Simulation summary

Task: estimate the r2SCAN meta-GGA result for AsLaO4 (I41/amd, tetragonal).
Answer: mean atomic volume 15 Å^3/atom

Task: estimate the r2SCAN meta-GGA result for Fe2Ni3Th (P6/mmm, hexagonal).
Answer: mean atomic volume 14 Å^3/atom

Task: estimate the r²SCAN+rVV10 result for Te3Y2 (C2/m, monoclinic).
Answer: mean atomic volume 35 Å^3/atom

Q: What does r²SCAN+rVV10 give for Na2Se (P4/nmm, tetragonal)?
A: The mean atomic volume is 24 Å^3/atom.
As measured, Na2Se (Fm-3m) has a volume of 26.31 Å³/atom (diffraction).

Task: estimate the r2SCAN meta-GGA result for defect chalcopyrite Al2CdTe4.
Answer: mean atomic volume 33 Å^3/atom

Task: estimate the r²SCAN+U result for CoUTiO6 (P312).
Answer: mean atomic volume 12 Å^3/atom

Q: What does r²SCAN+rVV10 give for Cs2InNaSb2 (Ibam, orthorhombic)?
A: The mean atomic volume is 39 Å^3/atom.

Task: estimate the r2SCAN meta-GGA result for Co6Ga6Zr (Immm, orthorhombic).
Answer: mean atomic volume 13 Å^3/atom

Task: estimate the r²SCAN+U result for AsCo2HO5 (Pnnm, orthorhombic).
Answer: mean atomic volume 12 Å^3/atom
In the lab, AsCo2HO5 (Pnnm) shows a volume of 11.88 Å³/atom (293 K, diffraction).

Task: estimate the r2SCAN meta-GGA result for KSnAs (P-43m).
Answer: mean atomic volume 32 Å^3/atom
Experiment gives KSnAs (P63mc) a volume of 31.13 Å³/atom (diffraction).

Task: estimate the r²SCAN+rVV10 result for BeKP (P4/nmm, tetragonal).
Answer: mean atomic volume 19 Å^3/atom

Q: What does r2SCAN meta-GGA give for As3IrRuS (P-1, triclinic)?
A: The mean atomic volume is 17 Å^3/atom.

Q: What does r2SCAN meta-GGA give for AgF6U (P42/m, tetragonal)?
A: The mean atomic volume is 15 Å^3/atom.

Task: estimate the DFT (PBE) result for Cl4Na2Ti (Pbam, orthorhombic).
Answer: mean atomic volume 23 Å^3/atom
As measured, it has a volume of 22.92 Å³/atom (diffraction).

Task: estimate the r2SCAN meta-GGA result for BaLaO6Ti2 (Fm-3m, cubic).
Answer: mean atomic volume 12 Å^3/atom

Task: estimate the r2SCAN meta-GGA result for CuF6Li (Fm-3m, cubic) (spin-unpolarized).
Answer: mean atomic volume 13 Å^3/atom

Task: estimate the r²SCAN+rVV10 result for Al2BrClO2 (Pm, monoclinic).
Answer: mean atomic volume 17 Å^3/atom

Task: estimate the r²SCAN+rVV10 result for INNb (Pmmn, orthorhombic).
Answer: mean atomic volume 22 Å^3/atom

Q: What does r²SCAN+rVV10 give for ClMg2P (R-3m, rhombohedral)?
A: The mean atomic volume is 20 Å^3/atom.

Q: What does r2SCAN meta-GGA give for Ag3S4Ta (Pmn21, orthorhombic)?
A: The mean atomic volume is 23 Å^3/atom.

Q: What does r²SCAN+rVV10 give for CdCu2SnTe4 (I-4, tetragonal)?
A: The mean atomic volume is 30 Å^3/atom.

Task: estimate the DFT (PBE) result for LiLu4RhSi4 (P21/m, monoclinic).
Answer: mean atomic volume 19 Å^3/atom

Q: What does r2SCAN meta-GGA give for Co4GaY (Cmmm, orthorhombic)?
A: The mean atomic volume is 14 Å^3/atom.

Q: What does r²SCANh give for Ba3GeHf2O9 (P63/mmc, hexagonal)?
A: The mean atomic volume is 14 Å^3/atom.

Task: estimate the r²SCAN+rVV10 result for Br2Fe4Se3 (P4, tetragonal).
Answer: mean atomic volume 23 Å^3/atom

Task: estimate the r²SCAN+rVV10 result for AgHgIS (Pmma, orthorhombic).
Answer: mean atomic volume 29 Å^3/atom
Measurements on AgHgIS (Pmma) find a volume of 29.06 Å³/atom (diffraction).

Q: What does r2SCAN meta-GGA give for LaLiTe2 (R-3m, rhombohedral)?
A: The mean atomic volume is 32 Å^3/atom.

Task: estimate the DFT (PBE) result for Nb5Sb4 (I4/m, tetragonal).
Answer: mean atomic volume 22 Å^3/atom
Measurements on it find a volume of 21.02 Å³/atom (diffraction).

Task: estimate the r²SCAN+rVV10 result for LaPS4Th2 (Pna21, orthorhombic).
Answer: mean atomic volume 24 Å^3/atom

Q: What does r²SCANh give for CuS7Sc3Si (P63, hexagonal)?
A: The mean atomic volume is 18 Å^3/atom.

Task: estimate the r²SCAN+U result for orthorhombic perovskite NaO3U.
Answer: mean atomic volume 14 Å^3/atom
Experiment gives it a volume of 14.14 Å³/atom (diffraction).

Task: estimate the r²SCAN+U result for Cl2Mn (P2/m, monoclinic).
Answer: mean atomic volume 23 Å^3/atom